Simulation summary

YPtSn2 (space group P4/mmm) by PBE => lowest optical phonon at the zone centre (negative if imaginary) 32.53 cm⁻¹
Ta2NbN3 (space group P-62m), +3% shear strain between [1-100] and [11-20] by PW91 => density of states within about 0.2 eV of the Fermi level 0.127 states/eV per atom
Hf3ZrC3O (space group Pmmm) by r²SCAN => energy of formation -1.6 eV/atom
HfZrGe2O8 (space group I-4), +1% uniaxial strain parallel to [110] by PBE (remark: doubtful) => hole mass (harmonic mean over directions) 1.465 m_e
Pd2Te2SeS (space group P3m1) by LDA (remark: doubtful: it includes the strain energy of another functional's geometry) => energy of formation -0.3 eV/atom
SnO2 (space group P3221) by r²SCAN => volume 17 Å³/atom; vs observed: SnO2 (P42/mnm): volume = 11.97 Å³/atom (diffraction)
Na2Ba6TaBiO12 (space group R-3) by PBE0@PBE => theoretical band gap 4.6 eV
SnPbCd2Zn4Te8 (space group Pm), -2.4% isotropic strain within the (010) plane by HSE06@PBE => theoretical band gap 1.4 eV
Ga3Al2As4Sb (space group R3m) by PBE (remark: without LO-TO splitting) => top optical phonon 349 cm-1
TiNbN2 (space group C2/m) by PBEsol => density of states within about 0.4 eV of the Fermi level 0.428 states/eV per atom
WC-type VN by r²SCAN (remark: doubtful) => density of states within about 0.2 eV of the Fermi level 0.123 states/eV per atom
TaV2ReS8 (space group P2/m) by r2SCAN+rVV10 (remark: doubtful: it includes the strain energy of another functional's geometry) => energy of formation -0.9 eV/atom